Within DFT-PBEsol, Ge3 Mo1 Si1 W1 (Cm) ([100] axis strained by +1%, remaining dimensions unchanged) (remark: without LO-TO splitting) is found to have an ω_max(Γ) of 343 cm^-1.
Lu2 S1 Te1 (R-3m) was studied in DFT-HSE06 (remark: without LO-TO splitting), where its ω_max(Γ) equals 315 cm^-1.
Ag4 Au1 (I4/m) was studied in EAM (force field) (remark: without LO-TO splitting), where its ω_max(Γ) equals 162 cm^-1.
Within DFT-HSE06, Hf1 Ru2 Ti1 (Fm-3m) (remark: without LO-TO splitting) is found to have an ω_max(Γ) of 232 cm^-1.
InAl2PAs2 (Immm) was studied in DFT-HSE06 (remark: without LO-TO splitting), where its ω_max(Γ) equals 283 cm^-1.
Within PET-MAD-S 1.6 (machine-learned potential), Al2 As5 Ga4 Sb1 (P3m1) (remark: without LO-TO splitting) is found to have an ω_max(Γ) of 367 cm^-1.
Pd7 Ti1 (I4/mmm) (+2.4% equibiaxial strain in (100), other strain components zero) was studied in DFT-r2SCAN (remark: without LO-TO splitting), where its ω_max(Γ) equals 198 cm^-1.
ZrV4W (F-43m) was studied in DFT-r2SCAN (remark: without LO-TO splitting), where its ω_max(Γ) equals 337 cm^-1.
Within DFT-r2SCAN, Ni1 Si2 V2 (Immm) (remark: without LO-TO splitting) is found to have an ω_max(Γ) of 550 cm^-1.
Within DFT-PBEsol, CsCaP (P4/nmm) (at 4 GPa) (remark: without LO-TO splitting) is found to have an ω_max(Γ) of 285 cm^-1.
Cd2 In1 K1 Se4 (I-42m) (+3% equibiaxial strain in (001), other strain components zero) was studied in DFT-r2SCAN (remark: without LO-TO splitting), where its ω_max(Γ) equals 201 cm^-1.
Ti4Ta4CrMo (P-1) (-3.6% biaxial strain in the (001) plane, other dimensions held) was studied in DFT-PBEsol (remark: without LO-TO splitting), where its ω_max(Γ) equals 273 cm^-1.
perovskite SrFeO3 ([001] axis strained uniaxially by +1.5%) was studied in DFT-PBEsol (remark: without LO-TO splitting), where its ω_max(Γ) equals 544 cm^-1. Experiment gives unstrained SrFeO3 (cubic perovskite, Pm-3m) a highest zone-centre phonon of 559 cm⁻¹ (300 K, far-infrared ellipsometry).
Within PET-OMat-S (machine-learned potential), Rh1 Ta5 (P4/mmm) (ε_biax = +1% in the (001) plane) (remark: without LO-TO splitting) is found to have an ω_max(Γ) of 175 cm^-1.
Within PET-OMat-S (machine-learned potential), CaNiZnAl2 (I4mm) (remark: without LO-TO splitting) is found to have an ω_max(Γ) of 311 cm^-1.
Within DFT-r2SCAN, Cd1 O2 Zn1 (P4/mmm) (remark: without LO-TO splitting) is found to have an ω_max(Γ) of 492 cm^-1.